## Cl3 P1 Sc2 [P4/mmm, no. 123]
PET-MAD-S 1.6 (machine-learned potential) results
lowest optical phonon at the zone centre (negative if imaginary): 71.28 cm⁻¹

## N6 Nb5 [P6_3/mcm, no. 193]
MACE-MPA-0 (machine-learned potential) results
volume: 11.3 Å³ per atom
observed: volume = 11.02 Å³/atom (diffraction)

## ordered TaAs0.5P0.5 [Imm2, no. 44], +0.8% equibiaxial strain in (100)
MACE-MPA-0 (machine-learned potential) results
volume: 16.7 Å³ per atom

## ordered Sn0.5Ge0.5O [P4/nmm, no. 129]
rVV10 results
lattice constant a: 3.778 Å
lattice constant c: 9.430 Å
density: 5.511 g/cm³
mean distance to the nearest neighbour: 2.188 Å

## Ge4 Ir3 La2 Mn3 [P2/m, no. 10], +0.75% equibiaxial strain in (001)
r²SCAN results
net moment: 0.72 μB per atom

## anatase HfO2 [I41/amd], at 9 GPa
WC results
mean electron mass: 0.53 electron masses

## Fe3CoPtNi [P3m1], -2.25% biaxial strain in the (0001) plane
EAM (force field) results
volume: 11.2 Å³ per atom

## C2 Si1 Zr1 [P3m1, no. 156]
PET-MAD-S 1.6 (machine-learned potential) results
lowest optical phonon at the zone centre (negative if imaginary): 61.81 cm⁻¹